{"formula": "La3ScSb5", "sg": "P6_3/mcm, No. 193", "xc": "r2SCAN+rVV10", "optical absorption per unit volume of a small spherical particle in water between 400 and 700 nm [μm²/μm³]": 13, "optical absorption per unit volume of a small spherical particle in water between 700 and 1350 nm [μm²/μm³]": 5.0}
{"formula": "NaAgCrBr6", "sg": "P312, No. 149", "xc": "r2SCAN+U+rVV10", "net magnetic moment μ [μB per atom]": 0.2}
{"formula": "Pr2TeS2", "sg": "P-3m1, No. 164", "xc": "r2SCAN+rVV10", "effective mass of conduction electrons within the a–b plane [m₀]": 0.48, "effective mass of electrons along the crystallographic c axis [m₀]": 0.81}
{"formula": "La6GeP2S3", "sg": "C2/m, No. 12", "xc": "r2SCAN+rVV10", "resistivity–mean free path product along the worst axis [×10⁻¹⁶ Ω m²]": 27.9}
{"formula": "MgCoSi", "sg": "Pnma, No. 62", "xc": "r²SCAN", "rigidity modulus [GPa]": 65.8, "tensile modulus [GPa]": 169, "Poisson's ratio": 0.28, "mass density [g/cc]": 4.50, "bulk modulus B [GPa]": 128, "universal anisotropy factor AU": 0.16}
{"formula": "Ca5Au3", "sg": "P6_3/mcm, No. 193", "expt.": "Ca5Au3 (I4/mcm): volume = 27.83 Å³/atom (diffraction)", "xc": "r²SCAN", "mean atomic volume [Å^3/atom]": 28}
{"formula": "CsRuTeO6", "sg": "Imma, No. 74", "xc": "r²SCAN", "effective mass of electrons along the crystallographic c axis [m₀]": 2.0, "me*[100] [m₀]": 2.9, "effective mass of electrons along the crystallographic b axis [m₀]": 3.4}
{"formula": "Y4SiAsSe2", "sg": "P2/m, No. 10", "xc": "r²SCAN", "width of the photon-energy range with hyperbolic dispersion [eV]": 0.00, "average interband ε₂ between 800 and 2500 nm": 1.9}
{"formula": "LaAsSe", "sg": "Cmce", "xc": "r2SCAN+rVV10", "real part ε1 of the complex permittivity for 633 nm light": 8.4, "ε2 at 633 nm": 5.7}
{"formula": "ScMgAl2", "sg": "Cmcm", "xc": "r²SCAN", "optical absorption per unit volume of a small spherical particle in water between 400 and 700 nm [μm²/μm³]": 13, "optical absorption per unit volume of a small spherical particle in water between 700 and 1350 nm [μm²/μm³]": 4.9}
{"formula": "GdZn3", "sg": "Cmcm", "xc": "r²SCAN", "average Bader charge of Gd [e]": 1.43, "average Bader charge of Zn [e]": -0.48}
{"formula": "Ga5Al6", "sg": "C2/m, No. 12", "xc": "r²SCAN", "resistivity–mean free path product along the worst axis [×10⁻¹⁶ Ω m²]": 9.07}
{"formula": "ytterbium(III) bromide (YbBr3)", "sg": "C2/m, No. 12", "xc": "r2SCAN+rVV10", "net magnetic moment μ [μB per atom]": 0.0}
{"formula": "C10H8N4O14SYb2", "sg": "C2/c, No. 15", "xc": "r2SCAN+rVV10", "depth of the other spin channel's band edge below the valence band maximum [eV]": 0.02, "opposite-spin conduction band edge above the CBM [eV]": 2.93}
{"formula": "C4H4O2", "sg": "P2_1, No. 4", "xc": "HSE06", "calculated E_gap [eV]": 4.9}
{"formula": "ordered RbBr0.4Cl0.6", "sg": "C2/m, No. 12", "xc": "r2SCAN+rVV10 shifted to the HSE06 gap", "refractive index in the long-wavelength limit": 1.57, "high-frequency relative permittivity": 2.45, "refractive index at a wavelength of 589 nm": 1.59, "static electronic birefringence": 0.009, "optical birefringence at 589 nm": 0.009, "Abbe no.": 43}
{"formula": "Fe4Pd5Ag", "sg": "P4/mmm, No. 123", "xc": "r²SCAN", "EFG Vzz (Ag) [×10²¹ V/m²]": -0.74, "asymmetry parameter of the electric field gradient at Ag": 0.00}
{"formula": "CaVP2O7", "sg": "P2_1/c, No. 14", "xc": "r2SCAN+U", "largest sphere-integrated spin magnetisation [μB]": 2.27, "energy of the lowest competing magnetic order relative to the lowest altermagnetic order [meV per magnetic atom]": -4.4}
{"formula": "VRuRhAl", "sg": "F-43m, No. 216", "xc": "r²SCAN", "real part ε1 of the complex permittivity for 633 nm light": 14, "ε2 at 633 nm": 34}
{"formula": "Mg3Pd2In4", "sg": "C2/m, No. 12", "xc": "r²SCAN", "formation energy [eV per atom]": -0.4}
{"formula": "V6NiSi", "sg": "Pm-3", "xc": "r²SCAN", "magnetic moment on the vanadium atom [μB]": 0.30, "magnetic moment on the nickel atom [μB]": 0.37}
{"formula": "Sr2SnN", "sg": "Cmcm, No. 63", "xc": "r2SCAN+rVV10", "optical absorption per unit volume of a small spherical particle in water between 400 and 700 nm [μm²/μm³]": 24, "optical absorption per unit volume of a small spherical particle in water between 700 and 1350 nm [μm²/μm³]": 6.2}
{"formula": "selenium oxydifluoride (SeOF2)", "sg": "P2_1, No. 4", "xc": "HSE06", "calculated direct gap Eg^dir [eV]": 5.96, "bandgap calculated with spin–orbit coupling (SOC) [eV]": 5.85}
{"formula": "Ti3Ta", "sg": "Imm2, No. 44", "xc": "r²SCAN", "average Bader charge of Ti [e]": 0.53, "average Bader charge of Ta [e]": -1.59}